{"formula": "HfSTe", "sg": "No. 156", "xc": "DFT (LDA)", "density of states within about 0.2 eV of the Fermi level [states/eV per atom]": 0.238, "mean Fermi velocity [10⁵ m/s]": 4.003}
{"formula": "epsilon-iron", "xc": "DFT-PBEsol", "density of states within about 0.2 eV of the Fermi level [states/eV per atom]": 1.175, "mean Fermi velocity [10⁵ m/s]": 3.710}
{"formula": "Rb₂PdC₂", "sg": "No. 164", "expt.": "volume 26.30 Å³/atom (diffraction)", "xc": "DFT-r2SCAN", "volume [Å³ per atom]": 26.5}
{"formula": "TaNbS4", "sg": "P63/mmc", "xc": "LAK", "density of states within about 0.4 eV of the Fermi level [states/eV per atom]": 0.521}
{"formula": "Ge5SiN8", "sg": "F-43m", "case": "Ga substituting for Ge (4-fold site), 1 in 10", "xc": "PBE+D3", "calculated widest gap near the Fermi level [eV]": 1.968, "calculated gap between filled and empty levels [eV]": 0.000}
{"formula": "NbMoSe₄", "sg": "No. 8", "case": "two-dimensional structure, 2 layers", "xc": "r²SCAN+D3(BJ)-ATM", "density of states within about 0.2 eV of the Fermi level [states/eV per atom]": 0.543}
{"formula": "YInAlN₃", "sg": "No. 156", "xc": "DFT-r2SCAN", "volume [Å³ per atom]": 11.8}
{"formula": "IrNiSi₂", "case": "film, in (010) orientation,, about 12 Å thick (on the ordered crystal's own axes)", "xc": "RPBE", "calculated band gap [eV]": 0.00}
{"formula": "Y₂Sc₃N₅", "sg": "No. 12", "case": "neutral N-on-Sc antisite (N(Sc)) (site 2 of 2), 30-atom cell, from the pure elements", "xc": "DFT-PBEsol", "defect formation energy [eV]": 8.76}
{"formula": "MgZnO₂", "sg": "No. 26", "case": "neutral Mg vacancy defect (v(Mg)), 32-atom cell, from the pure elements", "xc": "PET-OMat-S (machine-learned potential)", "defect formation energy [eV]": 8.03}
{"formula": "WSSe", "sg": "No. 164", "case": "two-dimensional structure, 2 layers", "xc": "DFT-PBE", "electron affinity [eV]": 4.10}
{"formula": "TaNb₃AsP₃", "sg": "No. 25", "xc": "DFT-PBE", "lattice constant a [Å]": 3.368, "lattice constant b [Å]": 3.379, "lattice constant c [Å]": 11.53}